Simulation summary

lanthanum orthoarsenate (I4_1/amd, #141), 12 GPa
functional: LDA
total (electronic + ionic) dielectric constant: 10

hexagonal cadmium monosulfide
functional: PET-OMat-S (machine-learned potential)
volume per atom: 26 Å³/atom
measured: volume 25.12 Å³/atom (diffraction)